Calculated properties

Calculations on Mg3TeO6 (R-3) with r2SCAN yield a rigidity modulus of 77 GPa and a modulus of elasticity in tension of 194 GPa. Calculations on the (211) face of As<sub>2</sub>Ga<sub>4</sub>GeS (I-42m, no. 121) with r2SCAN+rVV10 yield a surface energy of 0.91 J m-2. Calculations on CdY<sub>2</sub> (P6<sub>3</sub>/mmc, no. 194) with r2SCAN yield a V/N of 28.2 Å³ per atom. With r2SCAN+rVV10, we obtain for the (11-1) face of Ag<sub>2</sub>KTe<sub>2</sub> (P2<sub>1</sub>/m, no. 11) a surface energy of 0.42 J m-2. With r2SCAN, we obtain for InRbTe<sub>2</sub> (I4/mcm, no. 140) (elements: metals) a lowest energy change on exchanging the positions of two dissimilar atoms of 3.04 eV. Calculations on Pb8RhSn7Te16 (P1) with r2SCAN+rVV10 yield a V/N of 32.6 Å³ per atom. Calculations on CdTe<sub>2</sub>Tl<sub>2</sub> (P2<sub>1</sub>/c, no. 14) with r2SCAN+rVV10 yield a mass density of 7.80 g/cm³ and an atomization energy per atom of 2.59 eV/atom. In the lab, Ag2O4SiZn (Pc) shows a volume of 12.98 Å³/atom (diffraction). Calculations on Ag<sub>2</sub>O<sub>4</sub>SiZn (Pc, no. 7) with HSE06 yield a V/N of 13.2 Å³ per atom. With r2SCAN+rVV10, we obtain for the (311) face of Al<sub>5</sub>Se<sub>8</sub> (F-43m, no. 216) a surface energy of 0.37 J m-2. With r2SCAN+rVV10, we obtain for GaNaSe<sub>4</sub>Zn<sub>2</sub> (I-42m, no. 121) a rigidity modulus of 17 GPa and a modulus of elasticity in tension of 46 GPa. With r2SCAN+rVV10, we obtain for ZrMoN (P4/nmm) a rigidity modulus of 148 GPa and a modulus of elasticity in tension of 374 GPa. Calculations on Ir<sub>7</sub>MgO<sub>48</sub>Sr<sub>24</sub> (P-1, no. 2) with HSE06 yield a calculated energy band gap of 0.20 eV. Calculations on Al<sub>4</sub>Mo<sub>2</sub>Tb (I4/mmm, no. 139) with r2SCAN yield a V/N of 17.2 Å³ per atom. Calculations on Ag<sub>3</sub>CuS<sub>2</sub> (I4<sub>1</sub>/a, no. 88) with r2SCAN yield a conduction-band effective mass of 0.45 m_e. With r2SCAN, we obtain for CuF<sub>5</sub>Zn (P2<sub>1</sub>/c, no. 14) a V/N of 11.5 Å³ per atom. Calculations on Ge<sub>4</sub>Rh<sub>3</sub> (Pnma, no. 62) with r2SCAN yield a bulk elastic modulus of 162 GPa.